PBE0 gives rock-salt strontium selenide a calculated electronic band gap of 3.77 eV. Experiment gives it a band gap of 3.81 eV (NaCl type, single crystal, 2 K, indirect, X conduction band to Gamma valence band).
G₀W₀@r2SCAN+U gives vanadium(III) oxychloride in Pmmn, no. 59 (geometry from r2SCAN+U with rVV10 dispersion) a calculated electronic band gap of 2.54 eV. Measurements on it find a band gap of 2.0 eV (bulk).
HSEsol gives LaRhO3 in Pnma a calculated electronic band gap of 2.13 eV. In experiments on it, the band gap is 1.35 eV.
PBEsol-1/2 gives RbSc(SeO3)2 in P63mc, no. 186 (r2SCAN-optimized structure) a calculated electronic band gap of 5.65 eV. Experimentally, it has an optical gap of 4.9 eV (298 K, UV-vis diffuse reflectance).
r2SCANh gives scheelite-type hafnium germanate a calculated electronic band gap of 6.03 eV.
HSEsol predicts that CsCdAuS2 in Cmme, no. 67 has a calculated electronic band gap of 3.00 eV. In the lab, CsCdAuS2 (orthorhombic) shows a band gap of 3.06 eV.
SCAN predicts that Ba2SmInTe5 in Cmc21, no. 36 (remark: 4f levels left out) has a calculated electronic band gap of 0.93 eV.
HSEsol predicts that rock-salt cesium hydride in Fm-3m, no. 225 has a calculated electronic band gap of 3.04 eV. In experiments on CsH (Fm-3m), the band gap is 4.4 eV (at zero pressure).
HLE17 gives double perovskite Ba2MgWO6 in Fm-3m (on the r2SCAN structure) a calculated electronic band gap of 3.09 eV.
HSE06 predicts that barium zinc fluoride in Cmc21, no. 36 has a calculated electronic band gap of 7.03 eV.
DD-r2SCANH predicts that RbTbSe2 in R-3m, no. 166 (cell and ions relaxed in r2SCAN+rVV10) (remark: 4f levels left out) has a calculated electronic band gap of 3.33 eV.
LC-ωPBE gives tetragonal silver gallium sulfide (r2SCAN-optimized structure) a calculated electronic band gap of 7.17 eV. In the lab, it shows a band gap of 2.76 eV (298 K).
HSE06 gives Eu2ZnGe2OS6 in P-421m, no. 113 a calculated electronic band gap of 1.96 eV. Measurements on it find a band gap of 2.35 eV (powder, diffuse reflectance).
optB86b-vdW gives marcasite-type RuAs2 in Pnnm a calculated electronic band gap of 0.44 eV. As measured, it has a band gap of 0.69 eV (powder, temperature-dependent resistivity).
r2SCAN0 predicts that Ag2MoI4O14 in C2/c has a calculated electronic band gap of 4.54 eV.
LDA gives tetragonal TlInTe2 in I4/mcm a calculated electronic band gap of 0.00 eV. As measured, it has a band gap of 0.86 eV (indirect).
r2SCAN+D3 predicts that zinc cobaltite in Fd-3m, no. 227 has a calculated electronic band gap of 1.66 eV. Experimentally, ZnCo2O4 (Fd-3m) has a band gap of 1.3 eV (film, x-ray photoemission and absorption with optical spectroscopy).
r2SCANh predicts that Zn2Mo3O8 in P63mc, no. 186 (structure from r2SCAN with a Hubbard U correction) has a calculated electronic band gap of 2.68 eV. Experimentally, it has a band gap of 1.75 eV (polar hexagonal A2Mo3O8 (kamiokite type), single crystal, optical transmittance).
PBEsol-1/2 predicts that Cs2ZnGe3S8 in P21/c, no. 14 (cell and ions relaxed in r2SCAN+rVV10) (remark: it relaxed far from the starting structure) has a calculated electronic band gap of 2.74 eV. Measurements on Cs2ZnGe3S8 (phase not stated) find a band gap of 3.32 eV.
HSE06+D3 predicts that GdPdBi in F-43m has a calculated electronic band gap of 0.36 eV. In the lab, GdPdBi (F-43m) shows a band gap of 0.07 eV (polycrystal, thermal activation of resistivity above room temperature).
HSE06 predicts that pyrite-type nickel disulfide in Pa-3, no. 205 (r2SCAN-optimized structure) has a calculated electronic band gap of 2.25 eV. Measurements on it find a band gap of 0.3 eV (vaesite, 300 K, approximate value).
r2SCAN0 gives sphalerite-type cadmium selenide a calculated electronic band gap of 2.40 eV. As measured, CdSe (F-43m) has a band gap of 1.7 eV (sphalerite, 300 K, direct).
vdW-DF2 predicts that Ce3Ga3Ge2O10S3 in P-62c, no. 190 has a calculated electronic band gap of 0.00 eV.
PBE0 gives alpha-cadmium phosphide a calculated electronic band gap of 1.27 eV. In experiments on it, the band gap is 0.5 eV (bulk).
DD-r2SCANH predicts that K3SmAs2S8 in C2/c, no. 15 (cell and ions relaxed in r2SCAN+rVV10) (remark: 4f levels left out) has a calculated electronic band gap of 3.64 eV. Experiment gives K3SmAs2S8 (C2/c) a band gap of 2.2 eV (UV/vis/NIR spectroscopy).
TASK gives KSb in P21/c, no. 14 (cell and ions relaxed in r2SCAN+rVV10) a calculated electronic band gap of 1.49 eV. In experiments on it, the band gap is 0.9 eV.
PBE+D3 predicts that trichromium silicide in Pm-3n, no. 223 has a calculated electronic band gap of 0.00 eV. In experiments on it, the band gap is 0 eV (A15, metallic, no gap).
optB86b-vdW predicts that tetragonal lead titanate in P4mm, no. 99 has a calculated electronic band gap of 1.80 eV.
HSE06 gives Ni2Mo3O8 in P63mc (on the r2SCAN+U structure) a calculated electronic band gap of 2.77 eV. In experiments on it, the band gap is 1.7 eV (polar hexagonal A2Mo3O8 (kamiokite type), single crystal, optical transmittance).
r2SCAN0 predicts that CdI2-type MgI2 in P-3m1 has a calculated electronic band gap of 5.67 eV.
HSE06+D3 gives lawsonite (CaAl2Si2O7(OH)2·H2O) in Cmcm, no. 63 a calculated electronic band gap of 7.36 eV.
an optimally tuned hybrid with spin-orbit coupling gives PbBiO2Cl in Cmcm, no. 63 (r2SCAN-optimized structure) a calculated electronic band gap of 3.15 eV. Measurements on PbBiO2Cl (Cmcm) find an optical gap of 2.45 eV (at an unstated temperature, by diffuse reflectance, on a powder).